DFT results

Task: estimate the HSE06 result for Sc₃CoAl₃Ge₂ (scandium cobalt aluminum germanide) [P6̄2m].
Answer: electronic density of states near the Fermi level (within about 0.2 eV) 0.211 states/eV per atom, G_H 88.63 GPa, Young's modulus E in the Hill approximation 209.7 GPa, C11 210.1 GPa, C12 52.56 GPa and C13 62.81 GPa

Q: What does r²SCAN give for Na2LaBiS4 [P2/m]?
A: The lattice constant a is 7.093 Å, the lattice parameter b is 4.138 Å, the c lattice constant is 7.155 Å, the density ρ is 4.383 g/cc, the mean nearest-neighbour distance is 2.877 Å and the cell angle beta (conventional cell) is 109.7 °.

Task: estimate the PBEsol result for ordered Ga₀.₂In₀.₈As [Cm] (remark: without LO-TO splitting).
Answer: highest Γ-point phonon frequency 243 cm⁻¹
Measurements on Ga0.2In0.8As (alloy, F-43m) find a highest zone-centre phonon of 250 cm⁻¹ (far-infrared reflectivity).

Q: What does r²SCAN give for ordered Mg₀.₅Zn₀.₅O [R3m] (external pressure of 6 GPa)?
A: The lattice constant a is 3.188 Å, the c lattice constant is 15.50 Å, the density ρ is 4.444 g/cc, the mean nearest-neighbour distance is 1.941 Å, the min. O–1NN distance is 1.936 Å and the largest O–ligand distance in the first coordination shell is 1.960 Å.

Task: estimate the PBEsol result for HfTi₃Si₂C₆ [P3m1] (biaxial ε_∥ = -1.5%, (0001) plane).
Answer: mean atomic volume 12 Å³/atom

Task: estimate the optPBE-vdW result for LaYO₃ (lanthanum yttrium oxide) [R3̄].
Answer: theoretical bandgap 4.0 eV

Task: estimate the SevenNet-0 (machine-learned potential) result for Ir₃Zn intermetallic [Pmmm].
Answer: formation energy 0.0 eV/atom

Task: estimate the PBEsol result for Ta2W4Ru [R-3m].
Answer: min. optical phonon freq. at Γ (imag. as negative) 130.4 cm⁻¹, ρ_ph(300 K) in the ab plane 21.92 μΩ·cm, phonon-limited resistivity along the c axis at room temperature 12.67 μΩ·cm, electron-phonon mass enhancement parameter λ 0.427 and electronic mean free path ℓ at room temperature 7.224 nm

Task: estimate the HSE06 result for WRu₅Al₄ intermetallic [P4/mmm].
Answer: electronic density of states near the Fermi level (within about 0.2 eV) 0.464 states/eV per atom

Q: What does GFN1-xTB (tight binding) give for InGa₃AlN₅ (indium gallium aluminum nitride) [R3m] (biaxial ε_∥ = +1.6%, (0001) plane)?
A: The min. optical phonon freq. at Γ (imag. as negative) is 53.59 cm⁻¹.

Task: estimate the r²SCAN result for Te₃SeO₈ [C2] (external pressure of 8 GPa).
Answer: theoretical bandgap 3.5 eV

Task: estimate the PBEsol result for ZrNbAlC (zirconium niobium aluminum carbide) [P6₃mc].
Answer: electronic density of states near the Fermi level (within about 0.2 eV) 0.326 states/eV per atom, G_H 108.1 GPa, Young's modulus E in the Hill approximation 264.3 GPa, C11 304.8 GPa, C12 88.55 GPa and C13 97.02 GPa

Q: What does r²SCAN give for Sr2SiO4 [P21/m] (at 4 GPa)?
A: The low-frequency dielectric constant is 13.

Task: estimate the AM05+SOC result for Ca2Zn2GeSn [P-6m2].
Answer: theoretical bandgap 0.0 eV

Task: estimate the r²SCAN result for Ba₂LuSbO₆ [R3̄m] (with the lattice vectors of Ba₂LuBiO₆).
Answer: low-frequency dielectric constant 27

Q: What does LDA give for CdZnSc₄O₈ (cadmium zinc scandium oxide) [F4̄3m]?
A: The mean atomic volume is 12 Å³/atom.